Computed values

Q: What does LDA give for rhombohedral As4 Se3 in R-3m (remark: doubtful: it includes the strain energy of another functional's geometry)?
A: The ΔH_f is -0.08 eV per atom.

Q: What does r2SCAN+rVV10 give for PbCdSn2Se4 in C2/m (+3% biaxial strain in the (010) plane)?
A: The atomic volume is 27.4 Å³ per atom.

Task: estimate the HSE06+D3(BJ) result for Hf2IClBr4 in Pm.
Answer: atomic volume 30.1 Å³ per atom

Q: What does r2SCAN give for cubic P2 Sn1 in Pa-3?
A: The electronic density of states near the Fermi level (within about 0.4 eV) is 0.192 states/eV per atom.

Q: What does HSE06 give for trigonal B2 Ga1 P3 in P3m1?
A: The elastic stiffness constant C13 is 49.26 GPa, the elastic stiffness constant C33 is 340.8 GPa, the elastic stiffness constant C44 is 94.68 GPa, the Hill-averaged Poisson ratio is 0.178, the theoretical Vickers hardness (H_v, empirical model) is 16.16 GPa and the longitudinal acoustic velocity (polycrystalline average) is 8.745 km s⁻¹.

Task: estimate the PBEsol result for orthorhombic Ag2 Se1 Si1 Te2 in Cmc21.
Answer: bulk modulus 51 GPa

Task: estimate the PBEsol result for hexagonal B6 Nb2 Y1 in P6/mmm.
Answer: bulk modulus 255 GPa

Q: What does r2SCAN give for hexagonal Mg1 Ni1 P1 in P63/mmc?
A: The electronic density of states near the Fermi level (within about 0.2 eV) is 0.524 states/eV per atom.

Q: What does HSE06 give for La2Ir2Zn in Immm (remark: doubtful: it includes the strain energy of another functional's geometry)?
A: The ΔH_f is -0.73 eV per atom.

Task: estimate the MS-B86bl result for orthorhombic Ba1 Te4 Tl2 in Cccm.
Answer: calculated E_g 0.29 eV

Task: estimate the PBEsol result for YSc2In2N5 in I4/mmm.
Answer: hole effective mass m_h* harmonically averaged over directions 0.316 m_e, G_Hill 119.5 GPa, Hill-averaged Young's modulus 294.6 GPa, elastic stiffness constant C11 358.1 GPa and elastic stiffness constant C12 81.34 GPa

Task: estimate the PBEsol result for tetragonal Ag1 In5 Te8 in P-42m (remark: without LO-TO splitting).
Answer: highest phonon wavenumber at q = 0 (without LO–TO splitting) 185 1/cm

Task: estimate the PET-MAD-S 1.6 (machine-learned potential) result for rhombohedral Al1 In4 N4 Sb1 in R3m (remark: doubtful: the cell is unstable against strain in DFT).
Answer: elastic stiffness constant C11 159.1 GPa, elastic stiffness constant C12 78.64 GPa, elastic stiffness constant C13 22.75 GPa, elastic stiffness constant C33 106.4 GPa and elastic stiffness constant C44 -3.63 GPa

Task: estimate the r2SCAN result for trigonal H2 S1 Sr2 in P-3m1.
Answer: calculated smallest direct gap 3.418 eV

Q: What does r2SCAN give for monoclinic Ag1 Au3 Pd6 Sb2 in Cm (remark: doubtful: it relaxed to a cell whose proportions differ from the given one's by over 8%)?
A: The ΔH_f is -0.24 eV per atom.

Task: estimate the AM05 result for orthorhombic Fe2 Pb1 Sn1 in Imm2.
Answer: electronic density of states near the Fermi level (within about 0.4 eV) 0.844 states/eV per atom, near-E_F spin polarization -30.76 % and maximum atom-resolved spin moment 2.285 Bohr magnetons

Q: What does PBEsol give for tetragonal Al1 Mg2 Na1 Te4 in I-42m?
A: The bulk modulus is 31 GPa.

Task: estimate the BEEF-vdW result for tetragonal Ru3 V2 Zn1 in P4/mmm (-2.4% [001] uniaxial strain).
Answer: atomic volume 13.6 Å³ per atom

Task: estimate the r2SCAN result for Zn3InAlSe5S in R3.
Answer: ΔH_f -0.86 eV per atom

Q: What does r2SCAN+SOC give for cubic C2 N4 Si1 in Pn-3m?
A: The atomic volume is 20.9 Å³ per atom.

Q: What does PBEsol give for monoclinic Br1 H1 O1 Rb2 in P21/m (+1% [001] uniaxial strain)?
A: The atomic volume is 25.7 Å³ per atom.

Task: estimate the HISS+SOC result for hexagonal Ni2 Sb1 Sn1 in P-6m2.
Answer: electronic density of states near the Fermi level (within about 0.4 eV) 0.287 states/eV per atom

Q: What does vdW-DF-C09 give for rhombohedral I6 Mn1 Na2 Sn1 in R3?
A: The net magnetization is 0.50 Bohr magnetons per atom.

Task: estimate the r2SCAN result for rhombohedral Be1 Hg1 Mg2 S4 in R3m.
Answer: ΔH_f -1.10 eV per atom

Task: estimate the HSE06 result for monoclinic Ag1 Al1 S3 Zn1 in Cm.
Answer: mean Al-site bond distance (CN = 4) 2.275 Å

Q: What does r2SCAN+D3(BJ)+SOC give for tetragonal Cs1 Li1 Na1 S4 Ta1 in I-4 (at 1 GPa)?
A: The atomic volume is 26.2 Å³ per atom.

Q: What does N12 give for hexagonal Rh2 Zr1 in P63/mmc?
A: The ΔH_f is -0.73 eV per atom.

Task: estimate the r2SCAN result for cubic ZnTe.
Answer: mean κ_lat (T = 300 K) 19.84 W/mK and direction-averaged lattice contribution to the thermal conductivity at 300 K with every element isotopically pure 20.78 W/mK
As measured, it has a thermal conductivity of 13.21 W/(m K) (295 K, photopyroelectric diffusivity and effusivity).

Task: estimate the PET-MAD-S 1.6+D3(BJ) (machine-learned potential) result for monoclinic ordered AlAs0.2Sb0.8 in Cm.
Answer: ΔH_f -0.28 eV per atom

Task: estimate the MS2 result for YHfPtPd in F-43m.
Answer: electronic density of states near the Fermi level (within about 0.2 eV) 0.804 states/eV per atom and average v_F 4.845 10⁵ m/s

Q: What does rVV10 give for Si2Sb2Te5Se in P1?
A: The electron effective mass m* is 0.11 m_e.

Task: estimate the PET-MAD-S 1.6 (machine-learned potential) result for ZrIrCuIn in F-43m.
Answer: G_Hill 42.92 GPa, Hill-averaged Young's modulus 117.1 GPa, elastic stiffness constant C11 174.7 GPa, elastic stiffness constant C12 128.6 GPa, elastic stiffness constant C44 64.95 GPa and Hill-averaged Poisson ratio 0.364